- Li-Au compound LiAu2 (P-3m1, no. 164), +3.6% equibiaxial strain in (0001), other strain components zero: rSCAN electronic density of states near the Fermi level (within about 0.2 eV) 0.245 states/eV per atom, average Fermi velocity 12.23 10⁵ m/s
- L12 TaRh3: GGA-PBEsol electronic density of states near the Fermi level (within about 0.2 eV) 0.522 states/eV per atom, average Fermi velocity 5.349 10⁵ m/s
- VSnS2Se2, 2D sheet, lattice fixed to that of TaSnS2Se2: WC electronic density of states near the Fermi level (within about 0.2 eV) 0.584 states/eV per atom, spin polarization near E_F 63.57 %, largest on-site spin moment 0.846 μB
- GaAlNSb (Pmm2, no. 25): LDA electronic density of states near the Fermi level (within about 0.2 eV) 0.333 states/eV per atom, average Fermi velocity 7.341 10⁵ m/s
- Hf4WC5 (R-3m), +0.8% uniaxial strain along [0001]: GGA-PBE electronic density of states near the Fermi level (within about 0.2 eV) 0.194 states/eV per atom, strain energy 1.063 meV atom⁻¹, tension-positive uniaxial stress 3.741 GPa
- B2 VFe: vdW-DF-cx electronic density of states near the Fermi level (within about 0.2 eV) 1.352 states/eV per atom, average Fermi velocity 2.783 10⁵ m/s, spin polarization near E_F 60.98 %, G_VRH 67.19 GPa, aggregate Young's modulus Y (VRH) 184.8 GPa, elastic constant C11 306.0 GPa [lab value: shear modulus = 65.6 GPa (ultrasonic pulse-echo)]
- HfTi2V2N5 (Immm), +1.5% shear strain between [100] and [001]: GGA-PBE electronic density of states near the Fermi level (within about 0.2 eV) 0.633 states/eV per atom
- hafnium tungsten nitride (HfW2N3) (P-3m1, no. 164), at p = 8 GPa: SCAN electronic density of states near the Fermi level (within about 0.2 eV) 0.380 states/eV per atom
- Ag-Cu-Cd compound AgCuCd2 (P4/mmm, no. 123): LDA electronic density of states near the Fermi level (within about 0.2 eV) 0.276 states/eV per atom, average Fermi velocity 11.91 10⁵ m/s
- Na-Rh-Pt-Bi compound NaRhPtBi (F-43m, no. 216): GGA-PBE electronic density of states near the Fermi level (within about 0.2 eV) 0.876 states/eV per atom, average Fermi velocity 2.707 10⁵ m/s
- tin molybdenum sulfide (SnMoS4) (P2/m, no. 10): LDA electronic density of states near the Fermi level (within about 0.2 eV) 0.393 states/eV per atom, G_VRH 35.48 GPa, aggregate Young's modulus Y (VRH) 87.49 GPa
- Zr2MoRh3 (R-3m), +1.5% biaxial strain in the (0001) plane: GGA-PBEsol electronic density of states near the Fermi level (within about 0.2 eV) 0.962 states/eV per atom
- Al-Pd compound Al3Pd2 (P-3m1, no. 164), lattice fixed to that of Al3Ni2: BLYP electronic density of states near the Fermi level (within about 0.2 eV) 0.203 states/eV per atom
- CuZr (Cmcm), +3% uniaxial strain along [001]: GGA-PBE electronic density of states near the Fermi level (within about 0.2 eV) 1.002 states/eV per atom, average Fermi velocity 2.273 10⁵ m/s
- GeTaCSn (P3m1, no. 156), at p = 3 GPa: GGA-PBEsol electronic density of states near the Fermi level (within about 0.2 eV) 0.638 states/eV per atom
- Ti-W compound TiW2 (Cmmm, no. 65), (001) in-plane biaxial strain of -1.5%: GGA-PBE electronic density of states near the Fermi level (within about 0.2 eV) 0.930 states/eV per atom, strain energy 8.273 meV atom⁻¹, half-trace of the in-plane stress tensor (compression negative) -5.365 GPa
- In2GaTe2Se (Immm, no. 71): r²SCAN electronic density of states near the Fermi level (within about 0.2 eV) 0.344 states/eV per atom
- manganese telluride (P63/mmc, no. 194), under uniaxial strain of +2% in the [11-20] direction, other dimensions fixed: TPSS (remark: not the ground state) electronic density of states near the Fermi level (within about 0.2 eV) 0.793 states/eV per atom, average Fermi velocity 3.864 10⁵ m/s, spin polarization near E_F -25.78 %, largest on-site spin moment 3.738 μB [lab value: MnTe (P63/mmc): ordered moment = 4.62 μB (for Mn, at 2 K, by neutron diffraction, on a single crystal)]
- rock-salt zirconium nitride: r²SCAN electronic density of states near the Fermi level (within about 0.2 eV) 0.327 states/eV per atom, average Fermi velocity 10.39 10⁵ m/s, direction-averaged ω_p 8.903 eV, ⟨ρλ⟩ (orientational average) 6.694 10⁻¹⁶ Ω m² [lab value: ZrN (Fm-3m): plasma energy = 8.08 eV (film, Drude-Lorentz fit to a published dielectric function)]
- lanthanum gold gallium antimonide (La2Au4GaSb) (R-3m, no. 166), (10-10) in-plane biaxial strain of +1.2%: GGA-PBEsol (remark: doubtful) electronic density of states near the Fermi level (within about 0.2 eV) 0.407 states/eV per atom
- GaSbP2 (P-4m2, no. 115): GGA-PBEsol electronic density of states near the Fermi level (within about 0.2 eV) 0.492 states/eV per atom, average Fermi velocity 5.479 10⁵ m/s
- InB3N3Sb (Pmm2, no. 25), at p = 8 GPa: r2SCAN+rVV10 (remark: doubtful) electronic density of states near the Fermi level (within about 0.2 eV) 0.227 states/eV per atom
- Heusler LuCu2In (Fm-3m), +1.5% shear strain between [110] and [001]: GGA-PBEsol electronic density of states near the Fermi level (within about 0.2 eV) 0.329 states/eV per atom, average Fermi velocity 7.193 10⁵ m/s, strain energy 0.664 meV atom⁻¹, shearing stress (τ) 0.898 GPa
- Co-Pt-Ni compound CoPt2Ni (P3m1, no. 156), (0001) in-plane biaxial strain of -3%: LDA electronic density of states near the Fermi level (within about 0.2 eV) 1.188 states/eV per atom, average Fermi velocity 3.320 10⁵ m/s, spin polarization near E_F -65.66 %, largest on-site spin moment 1.864 μB